{"formula": "CsIF6", "sg": "R-3, no. 148", "case": "ε_biax = +1% in the (10-10) plane", "xc": "LDA", "volume [Å³/atom]": 16.6}
{"formula": "Ta2AlScO8", "sg": "Cmmm, no. 65", "xc": "r2SCAN+rVV10", "volume [Å³/atom]": 11.0}
{"formula": "EuC2", "sg": "I4/mmm, no. 139", "case": "ε_biax = +1% in the (001) plane", "lab value": "unstrained EuC2 (C2/c): volume 18.70 Å³/atom (298 K, diffraction)", "xc": "r2SCAN", "volume [Å³/atom]": 17.0}
{"formula": "Ru3Mn3NbTa2Ti3", "sg": "Cmm2, no. 35", "xc": "r2SCAN", "volume [Å³/atom]": 14.3}
{"formula": "Ga4InBP6", "sg": "P3m1, no. 156", "xc": "PET-MAD-S 1.6+D3(BJ) (machine-learned potential)", "volume [Å³/atom]": 19.3}
{"formula": "Pt2YMg", "sg": "P4/mmm, no. 123", "xc": "r2SCAN", "volume [Å³/atom]": 18.5}
{"formula": "Co4Lu2GdLaSi4", "sg": "Imm2, no. 44", "xc": "HISS", "remark": "doubtful: the cell isn't fully relaxed", "volume [Å³/atom]": 18.4}
{"formula": "ordered Ta0.5Nb0.5Ru", "sg": "P4/mmm, no. 123", "xc": "PET-OMAD-S (machine-learned potential)", "volume [Å³/atom]": 15.6}
{"formula": "Cr2Zr2Sc4ON", "sg": "I4/mmm, no. 139", "xc": "PBEsol", "volume [Å³/atom]": 16.6}
{"formula": "CdHf5", "sg": "P4/mmm, no. 123", "case": "uniaxial [100] strain of +1%", "xc": "AM05", "volume [Å³/atom]": 21.3}
{"formula": "Pd4Ag", "sg": "R-3m", "xc": "PBEsol", "volume [Å³/atom]": 14.9}
{"formula": "WCaRaBaO6", "sg": "F-43m, no. 216", "xc": "PBEsol", "volume [Å³/atom]": 14.9}
{"formula": "Cs6OSe2", "sg": "P-3m1, no. 164", "xc": "PBEsol", "volume [Å³/atom]": 36.7}
{"formula": "MoSi2-type Au2Al", "sg": "I4/mmm", "xc": "PBEsol", "volume [Å³/atom]": 16.1}
{"formula": "GaInSeTe", "sg": "P3m1, no. 156", "case": "ε_biax = -1% in the (0001) plane", "xc": "rVV10", "volume [Å³/atom]": 30.9}
{"formula": "Au2Y2S3O", "sg": "Pm, no. 6", "xc": "PBEsol", "volume [Å³/atom]": 20.8}